At the r2SCAN+SOC level, YPd in Cmcm shows an electronic density of states near the Fermi level (within about 0.2 eV) of 0.667 states/eV per atom and a ⟨v_F⟩ of 5.002 10⁵ m/s.
According to DFT-PBEsol, Ca₂Pd₃Ag in R3̄m has an electronic density of states near the Fermi level (within about 0.2 eV) of 0.431 states/eV per atom, a G_H of 41.31 GPa, a polycrystalline Young's modulus (Hill) of 108.8 GPa, a C11 of 161.0 GPa, a C12 of 67.75 GPa and a C13 of 65.17 GPa.
At the DFT-PBEsol level, W2NiAl3 in R-3m (on the lattice of Ta2NiAl3) shows an electronic density of states near the Fermi level (within about 0.2 eV) of 0.445 states/eV per atom.
At the DFT-PBEsol level, infinite-layer SrCuO₂ in P4/mmm shows an electronic density of states near the Fermi level (within about 0.2 eV) of 0.179 states/eV per atom, a ⟨v_F⟩ of 6.707 10⁵ m/s, a polarization-averaged intraband plasma energy of 4.126 eV, an intraband plasma energy for polarisation parallel to the basal plane of 5.045 eV, a ⟨ρλ⟩ (orientational average) of 20.19 10⁻¹⁶ Ω m² and a resistivity–mean free path product in the basal plane of 13.50 10⁻¹⁶ Ω m².
At the r2SCAN+rVV10 level, AuAl in P6̄m2 shows an electronic density of states near the Fermi level (within about 0.2 eV) of 0.282 states/eV per atom and a ⟨v_F⟩ of 11.70 10⁵ m/s.
At the DFT (LDA) level, W2N3 in P63/mmc shows an electronic density of states near the Fermi level (within about 0.2 eV) of 0.429 states/eV per atom.
According to DFT (LDA), NbSnS₂Se₂ in P3̄m1 (-2.4% biaxial strain in the (0001) plane) has an electronic density of states near the Fermi level (within about 0.2 eV) of 0.324 states/eV per atom, a strain-induced change in total energy of 13.14 meV atom⁻¹ and a mean in-plane stress σ_∥ (positive = tensile) of -4.255 GPa.
At the rev-vdW-DF2 level, Ti₂CoH₂ in I4/mmm shows an electronic density of states near the Fermi level (within about 0.2 eV) of 0.658 states/eV per atom, a spin polarization around the Fermi energy of 28.03 % and a largest on-site spin moment of 0.703 μB.
According to hybrid DFT (HSE06), Cu₅InP in P4/mmm has an electronic density of states near the Fermi level (within about 0.2 eV) of 0.221 states/eV per atom.
According to BEEF-vdW, IrPtAl₂ in Cmme (on the lattice of IrCuAl2) has an electronic density of states near the Fermi level (within about 0.2 eV) of 0.437 states/eV per atom.
According to N12, HfPdGa₂ in P4/mmm has an electronic density of states near the Fermi level (within about 0.2 eV) of 0.429 states/eV per atom and a ⟨v_F⟩ of 6.540 10⁵ m/s.
At the LAK level, TiW₂ in Cmme shows an electronic density of states near the Fermi level (within about 0.2 eV) of 1.006 states/eV per atom.
At the DFT-PBEsol level, RbKHgP in P6₃mc shows an electronic density of states near the Fermi level (within about 0.2 eV) of 0.740 states/eV per atom, a C11 of 14.07 GPa, a C12 of 26.56 GPa, a C13 of 9.85 GPa, a C33 of 22.61 GPa and a C44 of 9.92 GPa.
At the DFT (LDA) level, Ga₃AlN₂As₂ in Cmm2 shows an electronic density of states near the Fermi level (within about 0.2 eV) of 0.179 states/eV per atom.
At the rSCAN level, YFe₂Ga₂C in P4/mmm shows an electronic density of states near the Fermi level (within about 0.2 eV) of 0.509 states/eV per atom.
At the revTPSS level, Hf₂As₃S in P4mm shows an electronic density of states near the Fermi level (within about 0.2 eV) of 0.190 states/eV per atom.
At the BEEF-vdW level, MgInZn₂ in Cmmm (remark: doubtful: it relaxed to a cell whose proportions differ from the given one's by over 8%) shows an electronic density of states near the Fermi level (within about 0.2 eV) of 0.335 states/eV per atom and a ⟨v_F⟩ of 12.88 10⁵ m/s.
At the HISS level, Co₂PtNi in I4/mmm (-3% biaxial strain in the (100) plane) (remark: doubtful: the run may have ended in a false, metastable or unconverged electronic or spin state) shows an electronic density of states near the Fermi level (within about 0.2 eV) of 0.301 states/eV per atom, a spin polarization around the Fermi energy of -37.95 %, a largest on-site spin moment of 2.191 μB, a strain-induced change in total energy of 41.16 meV atom⁻¹ and a mean in-plane stress σ_∥ (positive = tensile) of -1.836 GPa.
According to DFT (r2SCAN), VIrNi in P6₃/mmc has an electronic density of states near the Fermi level (within about 0.2 eV) of 0.950 states/eV per atom.
According to optB88-vdW, La2CP3 in Imm2 has an electronic density of states near the Fermi level (within about 0.2 eV) of 0.306 states/eV per atom.
At the DFT (LDA) level, alpha′-Ag₃In (+5.4% shear strain between [110] and [001]) shows an electronic density of states near the Fermi level (within about 0.2 eV) of 0.308 states/eV per atom, a ⟨v_F⟩ of 11.82 10⁵ m/s and a shearing stress (τ) of 2.074 GPa.
According to DFT (r2SCAN), ZrIrCoAl in F-43m has an electronic density of states near the Fermi level (within about 0.2 eV) of 0.264 states/eV per atom, a ⟨v_F⟩ of 4.892 10⁵ m/s, a spin polarization around the Fermi energy of 99.90 %, a G_H of 85.35 GPa, a polycrystalline Young's modulus (Hill) of 222.3 GPa and a C11 of 273.8 GPa.
According to DFT (r2SCAN), WC-type ruthenium monoboride (+3.6% biaxial strain in the (11-20) plane) has an electronic density of states near the Fermi level (within about 0.2 eV) of 0.282 states/eV per atom, a ⟨v_F⟩ of 6.512 10⁵ m/s, a strain-induced change in total energy of 54.70 meV atom⁻¹ and a mean in-plane stress σ_∥ (positive = tensile) of 22.89 GPa.
According to mBEEF, BaPt₂Li₄ in I4/mmm (on the lattice of BaPt2Au4) has an electronic density of states near the Fermi level (within about 0.2 eV) of 0.559 states/eV per atom.
At the hybrid DFT (HSE06) level, ScZrN₂ in R3̄m shows an electronic density of states near the Fermi level (within about 0.2 eV) of 0.205 states/eV per atom and a ⟨v_F⟩ of 9.162 10⁵ m/s.
At the MS-B86bl level, PbFeO₃ in Pm3̄m shows an electronic density of states near the Fermi level (within about 0.2 eV) of 0.209 states/eV per atom, a spin polarization around the Fermi energy of -20.75 % and a largest on-site spin moment of 3.075 μB. Experimentally, PbFeO3 (charge-ordered orthorhombic perovskite superstructure, Cmcm) has an ordered moment of 3.8 μB (for Fe, 2 K, neutron powder diffraction).
At the WC level, NbAuAl₂ in P4/mmm shows an electronic density of states near the Fermi level (within about 0.2 eV) of 0.379 states/eV per atom and a ⟨v_F⟩ of 4.905 10⁵ m/s.
At the DFT (LDA) level, Si₂Ge₃C in Imm2 (+0.5% biaxial strain in the (001) plane) shows an electronic density of states near the Fermi level (within about 0.2 eV) of 0.042 states/eV per atom.
At the optB88-vdW level, Y3C2 in R-3m shows an electronic density of states near the Fermi level (within about 0.2 eV) of 0.355 states/eV per atom.
At the DFT-PBEsol level, beta-LiAl in Fd-3m (+2.25% biaxial strain in the (110) plane, other dimensions held) shows an electronic density of states near the Fermi level (within about 0.2 eV) of 0.200 states/eV per atom, a ⟨v_F⟩ of 5.552 10⁵ m/s, a polarization-averaged intraband plasma energy of 3.148 eV, a ⟨ρλ⟩ (orientational average) of 30.80 10⁻¹⁶ Ω m², a strain-induced change in total energy of 5.932 meV atom⁻¹ and a mean in-plane stress σ_∥ (positive = tensile) of 2.612 GPa.
According to hybrid DFT (HSE06), In₂P₃N₅ in I4̄m2 (at 2 GPa) has an electronic density of states near the Fermi level (within about 0.2 eV) of 0.225 states/eV per atom.
According to DFT (r2SCAN), VPd in Pmma (+1.5% uniaxial strain along [100]) has an electronic density of states near the Fermi level (within about 0.2 eV) of 1.219 states/eV per atom, a ⟨v_F⟩ of 2.867 10⁵ m/s, a strain-induced change in total energy of 2.630 meV atom⁻¹ and a σ (uniaxial, tension positive) of 3.747 GPa.